Computed values

Q: What does PBEsol give for ordered In₀.₇₅Ga₀.₂₅N in R-3m, No. 166?
A: The calculated lowest direct bandgap is 0.371 eV.

Q: What does HSE12 give for lanthanum bromide in R-3, No. 148 (on the lattice of YBr3)?
A: The calculated lowest direct bandgap is 5.379 eV.
Experiment gives unstrained LaBr3 (P63/m) a band gap of 5.9 eV.

Q: What does HSE06 give for BaHfSb₂O₈ in C2/m, No. 12?
A: The calculated lowest direct bandgap is 4.397 eV.

Q: What does HSE06+D3 give for carbon dioxide in Pnma, No. 62?
A: The calculated lowest direct bandgap is 8.437 eV and the harmonic average of the effective mass of holes over crystal directions is 3.962 m_e.

Q: What does r²SCAN give for Ag₂CdSnTeS₂Se in Cm, No. 8?
A: The calculated lowest direct bandgap is 0.203 eV.

Q: What does SCAN+rVV10 give for Mg₄HgPbSe₄Te₂ in Cm, No. 8?
A: The calculated lowest direct bandgap is 1.573 eV.

Q: What does evGW@r2SCAN give for InGa₂TeSe₂ in P3m1, No. 156 (-1% biaxial strain in the (0001) plane)?
A: The calculated lowest direct bandgap is 1.555 eV.

Q: What does HSE06 give for Mg₅PbSSe₅ in R3, No. 146?
A: The calculated lowest direct bandgap is 2.873 eV.

Task: estimate the GW (G0W0@r2SCAN) result for Mg₂Pb₃SSe₄ in R3m, No. 160.
Answer: calculated lowest direct bandgap 1.701 eV

Task: estimate the HSE06 result for LaAlSiO in P63mc (at 2.5 GPa).
Answer: calculated lowest direct bandgap 1.550 eV and harmonic average of the effective mass of holes over crystal directions 0.611 m_e

Task: estimate the HSE06 result for ordered TiMnNiGa₀.₅Al₀.₅ in P-4m2, No. 115.
Answer: calculated lowest direct bandgap 0.367 eV

Task: estimate the DSH result for CsPbInCl₆ in P312, No. 149.
Answer: calculated lowest direct bandgap 6.617 eV

Task: estimate the HSE06 result for K₄Na₂SbBi in P-6m2, No. 187 (-2.4% uniaxial strain along [1-100]).
Answer: calculated lowest direct bandgap 0.565 eV, energy difference ΔE with respect to the unstrained lattice 1.219 meV atom⁻¹ and uniaxial stress σ (positive in tension) -0.749 GPa

Q: What does HSE06+D3(BJ) give for C₁₄H₈S₆ in P2₁/c, No. 14 (at 1 GPa) (remark: doubtful: the cell isn't fully relaxed)?
A: The calculated lowest direct bandgap is 1.934 eV and the harmonic average of the effective mass of holes over crystal directions is 1.864 m_e.

Task: estimate the DD-r2SCANH result for ZnAl2Se4 in R-3m (+2% biaxial strain in the (0001) plane).
Answer: calculated lowest direct bandgap 2.489 eV
In experiments on ZnAl2Se4 (I-4), the band gap is 3.52 eV (at 13 K, by optical spectroscopy, on a single crystal).

Q: What does DD-r2SCANH give for C₄H₇BrINTe₂ in Cc, No. 9 (at 3 GPa)?
A: The calculated lowest direct bandgap is 2.993 eV.